Crystal, Space group, Case, Theory, Result, observed
SnGe2, I41/amd, "(001) surface, 13.5 Å film, hydrogen-capped", hybrid DFT (HSE06), theoretical lowest direct bandgap 0.830 eV, -
Ir2Si, Pnma, -, SevenNet-l3i5 (machine-learned potential), heat of formation -0.47 eV per atom, -
triclinic Sn3TiS5Se3, "P1, No. 1", "neutral selenium-site vacancy (site 2 of 3), 24-atom cell", r2SCAN-L, density of states within about 0.4 eV of the Fermi energy 0.174 states/eV per atom, -
tetragonal Al3AgNi2, "P4/mmm, No. 123", "neutral aluminum-site vacancy (8-fold site), 24-atom cell", DFT-PBEsol, density of states within about 0.4 eV of the Fermi energy 0.410 states/eV per atom, -
tetragonal IrBa3O7, "P4/mbm, No. 127", -, DFT-PBEsol, net magnetization 0.09 μB per atom, -
tetragonal Ni2Fe3Mn(1 1 0), "P4mm, No. 99", 8.0 Å film, HSE12s, workfunction 4.37 eV, -
monoclinic Zr2Hf2S7Te, "Pm, No. 6", "selenium at the sulfur position (site 3 of 7), 1 in 14", r2SCAN+D3(BJ), substitution energy E_sub 0.50 eV, -
tetragonal Ir16Nb4PbMg11, "I4/mmm, No. 139", -, DFT (r2SCAN), unit-cell parameter a 8.820 Å; unit cell dimension c 12.57 Å, -
orthorhombic RhGe, "Pnma, No. 62", -, DFT-PBEsol, heat of formation -0.59 eV per atom, formation enthalpy -113.8 kJ/mol (direct synthesis calorimetry)
rhombohedral SnMo3Nb3Ge, "R3, No. 146", "antimony at the tin position, 1 in 4", DFT (r2SCAN), unit-cell parameter a 7.226 Å; unit cell dimension c 8.868 Å; average distance from the impurity site to the 12 nearest atoms 2.866 Å; relative change in volume per atom -0.103 %, -
Sc8Se6Te3S3, P2/m, -, rev-vdW-DF2, heat of formation -1.62 eV per atom, -
orthorhombic Al2GaBAs4, "Pmm2, No. 25", "neutral arsenic on the aluminum site, 64-atom cell", r2SCAN+D4, total spin moment per cell 0.000 μB; largest single-site spin moment (m_max) 0.000 μB, -